Experimentally, Ba2WO5 (Pnma) has a band gap of 3.9 eV (powder, UV-vis diffuse reflectance). With HSE06@PBE, we obtain for orthorhombic Ba$_2$WO$_5$ [Pnma] a calculated smallest direct gap of 4.531 eV.
In experiments on InN (P63mc), the band gap is 0.7 eV (approximate). Calculations on hexagonal indium nitride (InN) [P6$_3$/mmc] with PBE0 yield a calculated smallest direct gap of 0.579 eV.
With LDA, we obtain for Pb4SSe3 [Pmm2] a calculated smallest direct gap of 0.228 eV.
Calculations on orthorhombic BaPbZr$_2$O$_6$ [Amm2] (under 12 GPa) with HSE06@PBE yield a calculated smallest direct gap of 5.287 eV.
Experiment gives unstrained YTaO4 (C2/c) a band gap of 5.0 eV (transmittance). Calculations on tetragonal yttrium tantalate (YTaO$_4$) [P$\bar{4}$m2] (fixed InTaO$_4$ cell) with HSE06@PBE yield a calculated smallest direct gap of 4.841 eV.
Calculations on SnSi5 [P3m1] (+2.4% shear strain between [0001] and [11-20]) with HSE06 yield a calculated smallest direct gap of 1.035 eV.
Experiment gives CuGaO2 (Pna21) a band gap of 1.47 eV (powder, diffuse reflectance absorption edge). With PBEsol, we obtain for 2H-copper gallium oxide a calculated smallest direct gap of 1.659 eV.
With GLLB-SC, we obtain for orthorhombic SnGeSe$_2$ [Cmc2$_1$] a calculated smallest direct gap of 0.489 eV.
With LDA, we obtain for orthorhombic GaAl$_2$As$_3$ [Imm2] (uniaxially strained by -1.2% along [100]) a calculated smallest direct gap of 1.407 eV.
Calculations on cubic ZrPtSi [F$\bar{4}$3m] with r2SCAN yield a calculated smallest direct gap of 2.164 eV.
Calculations on WMoO6 [Cmm2] (+1% uniaxial strain along [010]) with PBEsol yield a calculated smallest direct gap of 1.134 eV.
Calculations on SnC3O8 [C2] with PBEsol yield a calculated smallest direct gap of 2.892 eV.
With HSE06@PBE, we obtain for monoclinic GeSi$_5$N$_8$ [Pm] (+2% strain along [010], no Poisson relaxation) a calculated smallest direct gap of 5.568 eV.
When ZrO2 (monoclinic, P21/c) is measured, the smallest direct gap is 5.3 eV (electron energy loss spectroscopy). With PBE+SOC, we obtain for rutile-type zirconia a calculated smallest direct gap of 3.566 eV.
With GW (G0W0@PBEsol), we obtain for GaAl2P3 [I-4m2] (+2% biaxial strain in the (100) plane, other dimensions held) a calculated smallest direct gap of 2.529 eV.
Calculations on an isolated sheet of platinum disulfide (PtS$_2$) (in-plane strain: +4%, biaxial) with HSE06 yield a calculated smallest direct gap of 2.299 eV.
Calculations on Sn3HfZr2O9 [Cmmm] with HSE06@PBE yield a calculated smallest direct gap of 2.661 eV.
With r2SCAN, we obtain for ScAlN2 [P4/mmm] (+3% biaxial strain in the (100) plane, other dimensions held) a calculated smallest direct gap of 1.119 eV.
Calculations on rhombohedral Mg$_2$TiGeO$_6$ [R3] with HSE06 yield a calculated smallest direct gap of 4.926 eV.
With PBE0@PBE, we obtain for orthorhombic RbNaLi$_2$O$_2$ [Pmn2$_1$] (+2.4% strain along [001], no Poisson relaxation) a calculated smallest direct gap of 3.766 eV.
Calculations on an isolated sheet of Bi$_2$Sb$_2$SeS$_2$Te$_3$ with HSEsol yield a calculated smallest direct gap of 1.184 eV.
In the lab, CsPbBr1.5Cl1.5 (alloy, Pnma) shows a band gap of 2.72 eV. With HSE06, we obtain for Cs2Pb2Cl3Br3 [P-4m2] a calculated smallest direct gap of 2.736 eV.
Calculations on monoclinic In$_2$Ga$_4$P$_5$As [Cm] (uniaxially strained by -3.6% along [100]) with HSE06@PBE yield a calculated smallest direct gap of 1.457 eV.
Experiment gives HfO2 (monoclinic, P21/c) a smallest direct gap of 5.61 eV (powder, 300 K, diffuse reflectance). Calculations on rutile HfO2 [P42/mnm] with GLLB-SC yield a calculated smallest direct gap of 7.009 eV.